Ce5Ir4 (Pnma): calculated and measured properties

### Volume
| source | value | notes |
|---|---|---|
| expt. | 23.27 Å³/atom | diffraction |
| r2SCAN | 23.05 Å³/atom | calculated |